DFT results

Crystal  Symmetry  Case  Functional  Remark  Result  experiment
karrooite (Ti₂MgO₅)  -  (001) in-plane biaxial strain of +1%  DFT (PBE)  -  total energy per atom referenced to zero strain 2.444 meV atom⁻¹; average in-plane normal stress (+ tensile, − compressive) 3.399 GPa  -
wurtzite InSb  -  -  DFT (r2SCAN)  without LO-TO splitting  highest phonon wavenumber at q = 0 (without LO–TO splitting) 176 cm⁻¹  InSb (zincblende, F-43m): highest zone-centre phonon = 179.6 cm⁻¹ (300 K, polarized micro-Raman)
TaNbCN  R-3m  R-3m order with 38% unlike pairs  DFT (LDA)  doubtful: it includes the strain energy of another functional's geometry  enthalpy of formation -1.18 eV atom⁻¹  -
monoclinic Ni₃CoSi₄  Pm, monoclinic  +3% (100) biaxial strain, out-of-plane dimension fixed  DFT (PBEsol)  -  mean nearest-neighbour (NN) spacing 2.289 Å; shortest Ni–X distance (X in the first shell) 2.281 Å; longest Ni–X distance (X = first-shell neighbor) 2.800 Å  -
monoclinic W₃S₅Se  Cm, monoclinic  +3% (001) biaxial strain, out-of-plane dimension fixed  PBE+D3(BJ)  doubtful  mean clamped-ion dielectric constant 12.26; direction-averaged n(0) 3.502  -
monoclinic AlB₃N₂P₂  Cm, monoclinic  -  DFT (LDA)  doubtful: it includes the strain energy of another functional's geometry  enthalpy of formation -0.59 eV atom⁻¹  -
Zr3PtS8  R-3m  -  DFT (PBE)  doubtful  mean clamped-ion dielectric constant 10.09; direction-averaged n(0) 3.176  -
tetrataenite (FeNi)  -  -  DFT (LDA)  -  magnetization M 1.60 Bohr magnetons per atom  Fe0.5Ni0.5 (alloy, Fm-3m): saturation moment per atom = 1.65 μB (magnetisation)